r2SCAN+rVV10 gives Cu$_2$InBSe$_4$ in I$\bar{4}$ a density ρ of 5.81 g cm⁻³, a signed distance to the hull of all other phases (positive above) of 45 meV atom⁻¹ and a cohesion energy of 3.83 eV/atom.

r2SCAN gives LiMgPdSn in F-43m an average volume per atom of 16.8 A^3/atom. Measurements on it find a volume of 16.54 Å³/atom (diffraction).

r2SCAN gives Ag16Cu8RhP7Se32 in P1 a density ρ of 5.74 g cm⁻³, a signed distance to the hull of all other phases (positive above) of 36 meV atom⁻¹ and a cohesion energy of 3.09 eV/atom.

r2SCAN+rVV10 predicts that orthorhombic perovskite SrZrO$_3$ in Pnma has a modulus of elasticity in shear of 90 GPa and an elastic modulus (E) of 229 GPa. Measurements on it find a Young's modulus of 170 GPa (perovskite).